Calculated properties

| Crystal | Symmetry | Case | measured | Method | Remark | Result |
|---|---|---|---|---|---|---|
| Al1 Ga3 O6 | Cm, No. 8 | -2% uniaxial strain parallel to [010] | - | PET-MAD-S 1.6+D3(BJ) (machine-learned potential) | - | cell volume per atom 10 Å³ per atom |
| K2GeF6 | P-3m1 | - | - | PBEsol | - | low-frequency dielectric constant 8 |
| I6 Pb2 Sn1 | P3m1, No. 156 | - | - | rev-vdW-DF2 | - | lattice constant a 4.541 Å; cell length c 21.12 Å; density 5.700 g/cm3; ⟨d_NN⟩ 3.234 Å; shortest Sn–X distance (X in the first shell) 3.210 Å; d_max from Sn to its first coordination shell 3.210 Å |
| InGaSe2 | P3m1 | +1.5% biaxial strain in the (0001) plane | - | r2SCAN+D3(BJ) | - | cell volume per atom 28 Å³ per atom |
| BaNi2As2O8 | R-3 | - | ordered moment = 2 μB (for Ni, 4.2 K, neutron diffraction) | PW91 | - | maximum site-projected spin moment 1.531 Bohr magnetons |
| Gd1 O3 Y1 | P3m1, No. 156 | - | - | PBE | - | maximum site-projected spin moment 6.769 Bohr magnetons |
| Hf1 O4 Zr1 | I-4m2, No. 119 | - | - | PET-OMat-S (machine-learned potential) | - | bulk modulus 179 GPa |
| Co1 Ni1 Pt2 Si2 | R3m, No. 160 | under 12 GPa | - | r2SCAN | - | average DOS within approximately ±0.2 eV of the Fermi level 0.567 states/eV per atom |
| Ga1 Te1 | - | freestanding sheet | - | r2SCAN | - | ⟨d_NN⟩ 2.555 Å; thickness excluding van der Waals radii 4.954 Å; lattice constant a 4.085 Å; mean bond length between the Te site and its 3 nearest neighbours 2.673 Å |
| N6 Nb5 V1 | P-6m2, No. 187 | +1% (11-20) biaxial strain | - | PET-OMAD-S (machine-learned potential) | - | ΔE vs. the undeformed cell 3.642 meV/atom; half-trace of the in-plane stress tensor (compression negative) 5.757 GPa |
| rocksalt CdO | - | - | volume = 12.95 Å³/atom (diffraction) | PBE | - | cell volume per atom 14 Å³ per atom |
| S | Pm-3m | +0.5% uniaxial strain along [111] | unstrained S (orthorhombic, Fddd): band gap = 2.6 eV | vdW-DF-C09 | - | theoretical band gap 0.0 eV |
| Li1 Mn1 Nb1 O4 | P4322, No. 95 | - | - | PBEsol | not the ground state | cell volume per atom 11 Å³ per atom |
| rocksalt GeS | - | - | GeS (alpha-SnS type, Pnma): bulk modulus = 40.7 GPa | PBE | - | bulk modulus 64 GPa |
| Co1 Ni6 Pt1 Si4 | Pm, No. 6 | - | - | MACE-MPA-0 (machine-learned potential) | - | wavenumber of the lowest-lying optical phonon at the Brillouin zone centre (negative if imaginary) 80.31 1/cm |
| half-Heusler YNiBi | - | -1.5% (001) biaxial strain | - | PBEsol | - | theoretical band gap 0.2 eV |